Computed values

r2SCANh run on BaIn₂P₂ (space group No. 166) finished: computed min. direct gap = 0.763 eV
DSH run on CdSe (space group R3m), -3% uniaxial strain along [1-100], other dimensions held finished: computed min. direct gap = 1.723 eV [experimental value: unstrained CdSe (P63mc): band gap = 1.74 eV (300 K)]
vdW-DF3-opt1 run on alpha-N (space group Pa-3), at 4.5 GPa finished: computed min. direct gap = 6.401 eV [experimental value: N2 (Pa-3): optical gap = 8.5 eV (film, 6 K, VUV absorption)]
PBEsol run on MgZn3Te4 (space group P-43m), -3% biaxial strain in the (110) plane finished: computed min. direct gap = 1.244 eV [experimental value: unstrained MgZn3Te4 (alloy, F-43m): band gap = 2.4 eV (UV-vis-NIR transmittance)]
HSE06 run on tetragonal PdO (space group P42/mmc) finished: computed min. direct gap = 0.957 eV [experimental value: band gap = 1.0 eV]
HSE06 run on Mg2HgZn2Te5 (space group R3m), at 1 GPa finished: computed min. direct gap = 1.505 eV
HSE06 run on RbMgCl₃ (rubidium magnesium chloride) (space group No. 221), under biaxial strain of +1% in the (110) plane, other dimensions fixed finished: computed min. direct gap = 5.893 eV, E_strain = 1.247 meV per atom, average in-plane normal stress (+ tensile, − compressive) = 0.768 GPa
r2SCAN0 run on Ge₂BiInTe₅ (space group No. 8) finished: computed min. direct gap = 1.528 eV
evGW0@r2SCAN run on SrGe2Br6 (space group C2/m) finished: computed min. direct gap = 4.202 eV
DD-RSH-CAM run on NaLuS₂ (sodium lutetium sulfide) (space group No. 166) finished: computed min. direct gap = 5.074 eV
PBE0 run on CaCdSe₂ (space group No. 166), with the lattice vectors of CaMgSe₂ finished: computed min. direct gap = 3.685 eV
evGW0@r2SCAN run on Cu₂CdGeS₂Te₂ (space group No. 42) finished: computed min. direct gap = 0.509 eV